First-principles data

Formula; Space group; Case; Method; Remark; Volume [Å³/atom]; measured
trigonal RaCd2Sb2; P-3m1, trigonal; under 6 GPa; LDA+SOC; -; 28.5; -
ScBrI2; C2/m; -; HSE06+D3; -; 36.5; -
CsRbLiSb; P21/m; -; r²SCAN+D3(BJ)-ATM; -; 40.4; -
rhombohedral CsPbBr3; R-3c, rhombohedral; -; DFT (PBEsol); -; 39.4; CsPbBr3 (Pnma): volume = 39.83 Å³/atom (diffraction)
hexagonal CsAlSi; P-6m2, hexagonal; -; optB88-vdW; -; 32.9; -
Si7C; P-4m2; at 15 GPa; Tersoff (force field); doubtful: it relaxed to a cell whose proportions differ from the given one's by over 8%; 15.4; -
trigonal TaNb2RuN4; P3m1, trigonal; -; r2SCAN meta-GGA; -; 10.8; -
monoclinic SrCF; C2/m, monoclinic; -; DFT (PBEsol); -; 17.3; -
orthorhombic Hg3ZnSe2Te2; Amm2, orthorhombic; -; r2SCAN meta-GGA; -; 30.6; -
tetragonal TaPt8; I4/mmm, tetragonal; uniaxially strained by +1.6% along [100]; r²SCAN+D3(BJ)-ATM; -; 15.4; -
tetragonal Cu2MnSiSe4; I-42m, tetragonal; -0.8% equibiaxial strain in (001); DFT (PBEsol); -; 20.9; -
orthorhombic YRhAuCu; Pmmm, orthorhombic; -; optB88-vdW; -; 17.3; -